First-principles data

[DFT (r2SCAN)] ordered AlP0.5As0.5 (No. 115), using the Ga2PAs cell parameters: theoretical minimum direct energy gap = 1.797 eV
[DFT (r2SCAN)] cubic BaTiO3: theoretical minimum direct energy gap = 2.273 eV [experiment: band gap 3.41 eV (thermal gap from high-temperature equilibrium conductivity (above 600 C), conductivity minimum vs PO2)]
[PBE+D3] In2Ga2P3As (No. 6): theoretical minimum direct energy gap = 0.652 eV
[vdW-DF-C09] SnSe (No. 63), -1.5% [100] uniaxial strain: theoretical minimum direct energy gap = 0.541 eV [experiment: unstrained SnSe (orthorhombic layered Pmcn, Pnma): smallest direct gap 1.05 eV (300 K, polarised white-light reflection/transmission)]
[DFT (r2SCAN)] ordered Mg0.5Zn0.5O (No. 8): theoretical minimum direct energy gap = 2.632 eV [experiment: Mg0.5Zn0.5O (alloy, P63mc): band gap 4.5 eV (film)]
[DFT (LDA)] ordered SnS0.5Se0.5, ultrathin sheet: theoretical minimum direct energy gap = 0.904 eV
[PBE0@PBE] Cd3MgZn2O6 (No. 157), -1% [11-20] uniaxial strain: theoretical minimum direct energy gap = 2.460 eV
[DFT (LDA)] CdZn2O3 (No. 186) (remark: doubtful: the gap is so narrow that the bands may be crossed or inverted): theoretical minimum direct energy gap = 0.079 eV
[LAK] ordered Sc0.8In0.2N (No. 166), -1.5% [11-20] uniaxial strain: theoretical minimum direct energy gap = 1.882 eV
[PBE0] 3C-SiC (No. 216), +1.2% [001] uniaxial strain: theoretical minimum direct energy gap = 6.523 eV [experiment: unstrained SiC (3C, F-43m): smallest direct gap 6.0 eV (298 K)]
[PBE0] ordered PbS0.75Se0.25 (No. 166), -2.4% axial strain along [0001] at fixed cross-section: theoretical minimum direct energy gap = 1.352 eV
[DFT (LDA)] In2GaN3 (No. 44) (remark: doubtful: the gap is so narrow that the bands may be crossed or inverted): theoretical minimum direct energy gap = 0.110 eV
[DFT (r2SCAN)] Ag4GeCS6 (Cm): theoretical minimum direct energy gap = 0.739 eV
[DFT-PBEsol] alpha-cristobalite SiO2 (P43212): theoretical minimum direct energy gap = 5.534 eV [experiment: SiO2 (P42/mnm): optical gap 8.75 eV (single crystal, 290 K, optical absorption threshold)]
[DFT (r2SCAN)] MgGeN2 (No. 156): theoretical minimum direct energy gap = 0.604 eV [experiment: MgGeN2 (Pna21): band gap 4.28 eV (film, optical transmittance)]
[HSE06@PBE] ordered Mg0.25Cd0.75S (No. 38): theoretical minimum direct energy gap = 2.367 eV
[DFT (LDA)] zinc-blende Si0.5Ge0.5: theoretical minimum direct energy gap = 1.685 eV
[WC] ordered MgS0.5Te0.5 (No. 156), -2.4% biaxial strain parallel to (11-20): theoretical minimum direct energy gap = 1.371 eV
[DFT-PBE] GaAl2N3 (No. 156): theoretical minimum direct energy gap = 2.749 eV [experiment: GaAl2N3 (alloy, P63mc): band gap 4.87 eV (film, optical transmittance and reflectance)]
[PBEsol0] HfO2 (C2/m): theoretical minimum direct energy gap = 7.602 eV [experiment: HfO2 (monoclinic, P21/c): smallest direct gap 5.61 eV (powder, 300 K, diffuse reflectance)]
[GW (G0W0 from PBE)] GaVO4 (No. 65), under an applied pressure of 15 GPa: theoretical minimum direct energy gap = 1.558 eV
[r2SCAN+rVV10] anti-Ruddlesden–Popper Ca4As2O: theoretical minimum direct energy gap = 1.785 eV
[HSE06@PBE] B8N7As (No. 42): theoretical minimum direct energy gap = 2.954 eV
[PBE+D3(BJ)] ordered WSe1.75Te0.25 (No. 156), -2.4% biaxial strain parallel to (0001): theoretical minimum direct energy gap = 1.149 eV